crystal  space group  system  method  volume [Å³/atom]  expt.
BaRe$_2$O$_8$  No. 82  -  r²SCAN  18.4  -
MgAl$_2$HfN$_4$  No. 166  -  r²SCAN  11.1  -
CdSnF$_4$  No. 7  -  r2SCAN+rVV10  14.3  -
Nb$_2$Be$_2$Si  No. 43  -  r²SCAN  12.7  -
SmSI  No. 166  -  r2SCAN+rVV10  32.6  volume = 32.42 Å³/atom (diffraction)
TlSnBrF$_2$  No. 46  -  r2SCAN+rVV10  24.5  -
Rb2CuRhBr6  Fm-3m  -  r2SCAN+rVV10  26.9  -
PdAuBe  No. 99  -  r²SCAN  13.3  -
Sc$_2$InC MAX phase  -  -  PBEsol  18.1  -
KSn$_2$F$_5$  No. 139  -  r2SCAN+rVV10  16.4  -
MgAgAs-type LuPtSb  -  -  r²SCAN  22.8  -
MgCo$_3$SiB  No. 189  -  r²SCAN  10.3  -
LiMg$_4$In  No. 38  -  r²SCAN  21.7  -
LiPSe$_2$  No. 7  -  r²SCAN  21.5  -
TlSbS$_2$  No. 8  -  HSE06  26.8  TlSbS2 (P-1): volume = 26.66 Å³/atom (diffraction)
HgPd$_2$Se$_3$  No. 166  -  r2SCAN+rVV10  23.9  -
Cs$_2$AgCl  No. 123  -  r²SCAN  39.3  -
ScIrSi2  Pnma  -  r²SCAN  15.2  -
LaY$_2$In  No. 123  -  r²SCAN  30.5  -
TaIrSn  F-43m  -  r²SCAN  19.8  -
La$_3$BBi  No. 221  -  r²SCAN  30.5  -
rocksalt ScS  No. 225  -  PBEsol  17.0  volume = 17.23 Å³/atom (diffraction)
AgGeTeI  No. 31  -  r2SCAN+D4  31.0  -
CaY$_2$PtAs$_3$  No. 194  -  r²SCAN  23.6  -
ScVB$_4$  No. 47  -  r²SCAN  8.9  -
AcAgPb  No. 186  -  r²SCAN  30.1  -
Cu2SnS3  Cc  -  r2SCAN+rVV10  19.7  volume = 20.11 Å³/atom (diffraction)
ZrCuBe  No. 194  -  r²SCAN  14.7  -
TlAlTeO$_6$  No. 149  -  HSE06  11.5  -
Se$_6$Br$_2$  No. 5  -  r2SCAN+rVV10  28.5  -
WMo$_2$Te$_2$O$_{15}$  No. 9  nonmagnetic calculation  r²SCAN  12.3  -
Rb$_2$PtC$_2$  No. 164  -  r²SCAN  26.3  volume = 26.08 Å³/atom (diffraction)